| compound | space group | case | method | remark | result | experimental value |
|---|---|---|---|---|---|---|
| orthorhombic Sr3In2P4 | Pnnm | (001) facet, 6.4-Å-thick slab | r2SCAN | - | electron affinity 3.71 eV | - |
| In2AlN3 | P-3m1 | (11-20) surface, 7.9 Å film | HSE06 | - | calculated band-gap energy 0.00 eV | - |
| monoclinic Al5NAs4 | Cm | (010) facet, 3.8-Å-thick slab | r2SCAN | - | electron affinity 3.40 eV | - |
| monoclinic PtAu3 | C2/m | neutral Au vacancy (VAu) (site 2 of 3), 32-atom host supercell | HSE06 | - | electronic density of states near the Fermi level (within about 0.4 eV) 0.199 states/eV per atom | - |
| hexagonal CsLuTe2 | P6_3/mmc | (11-20) facet, 11.0-Å-thick slab | optB88-vdW | - | calculated band-gap energy 1.41 eV | - |
| L12 TiPd3 | Pm-3m | Sc substituting for Ti, 25% Sc | r²SCAN-L | doubtful: the average over energy may be far from the value at the Fermi level itself, and can even change the other way | electronic density of states near the Fermi level (within about 0.4 eV) 0.264 states/eV per atom | - |
| ScZnIn2 | - | (001) thin film, thickness ≈ 7 Å, indexed as {0001} in the underlying hexagonal cell | WC | doubtful | electronic density of states near the Fermi level (within about 0.2 eV) 0.677 states/eV per atom | - |
| pyrite-type SiN2 | - | - | LDA | - | calculated largest spacing between adjacent energy levels near the Fermi level 5.122 eV; calculated HOMO-LUMO gap 5.122 eV | - |
| tetragonal Sc4HfRu | P4/mmm | (110) facet, 9.0-Å-thick slab | r²SCAN+SOC | doubtful: it includes the strain energy of another functional's geometry | surface energy per unit area 1.48 J/m^2 | - |
| Bi10Se3 | R-3m | Te substituting for Se (3-fold site), 1 in 12 | rVV10 | - | ΔE_sub 0.25 eV | - |
| tetragonal Sc2IrO6 | P4_2/mnm | Sr dopant on a Sc site (SrSc), sublattice concentration 1/8 | PET-OMat-S (machine-learned potential) | - | ΔE_sub 3.84 eV | - |
| MgHfZrAg | - | (110) thin film, approximately 9 Å thick | HSE06 | - | work function Φ 3.78 eV | - |
| Y3MoO6 | R-3 | - | OFR2 | - | calculated largest spacing between adjacent energy levels near the Fermi level 3.542 eV; calculated HOMO-LUMO gap 0.000 eV | - |
| hexagonal CaHg2 | P6/mmm | neutral Ca vacancy (VCa), Hg-rich limit, 36-atom supercell | HSE06 | doubtful: it includes the strain energy of another functional's geometry | formation energy E_f 0.64 eV | - |
| hexagonal YCuSi | P6_3/mmc | (11-20) facet, 6.1-Å-thick slab | LDA | - | electronic density of states near the Fermi level (within about 0.2 eV) 0.865 states/eV per atom | - |
| GeSe | Imm2 | (100) surface, 11.3 Å film | optB88-vdW | - | ionization energy 5.32 eV | GeSe (orthorhombic layered, Pnma): ionisation energy 5.12 eV ((100) face, UPS) |
| triclinic InGa3TeSe3 | P1 | S dopant on a Se site (SSe) (site 6 of 6), sublattice concentration 1/12 | rVV10 | - | cell parameter a 3.992 angstrom; lattice constant b 6.887 angstrom; lattice parameter c 16.84 angstrom; doped-site bond distance d_avg, averaged over the 3 nearest neighbours 2.564 angstrom; per-atom volume change ΔV/V0 -0.637 % | - |
| monoclinic Pb5S2Se2Te | Cm | neutral Li in an interstitial position (Li_i), 30-atom host supercell | r2SCAN | - | maximum host-atom displacement 0.297 angstrom | - |
| monoclinic Ta2CrS6 | C2/m | neutral S vacancy (VS) (next to 2 Cr and 1 Ta), 36-atom host supercell | rVV10 | - | electronic density of states near the Fermi level (within about 0.4 eV) 0.311 states/eV per atom; spin polarization near EF -23.22 %; total magnetic moment per cell 10.32 μ_B; largest atomic spin magnetic moment 2.781 μ_B | - |
| chalcopyrite MgSiAs2 | I-42d | - | LDA | - | calculated largest spacing between adjacent energy levels near the Fermi level 1.400 eV; calculated HOMO-LUMO gap 1.400 eV | optical gap 1.83 eV (at an unstated temperature) |
| orthorhombic CaMgV4O10 | Amm2 | - | r²SCAN+D3(BJ) | doubtful: the cell and its end members may not have kept one structure | mixing enthalpy with respect to Cmcm MgV2O5 and Cmcm CaV2O5 13.35 meV atom⁻¹ | - |
| SrCuInS3 | P21/m | (001) surface, 8.1 Å film | r²SCAN+D3(BJ)-ATM | - | calculated band-gap energy 0.82 eV | - |
| rhombohedral Y8Ge3PS4 | R-3m | neutral Y self-interstitial (Y_i), 32-atom host supercell | LDA | - | electronic density of states near the Fermi level (within about 0.4 eV) 0.287 states/eV per atom | - |
| Mo2V2S3Se5 | Pm | Nb substituting for Mo (next to 4 S and 2 Se), 1 in 4 | LDA | - | electronic density of states near the Fermi level (within about 0.4 eV) 0.616 states/eV per atom; total magnetic moment per cell 0.026 μ_B; largest atomic spin magnetic moment 0.007 μ_B | - |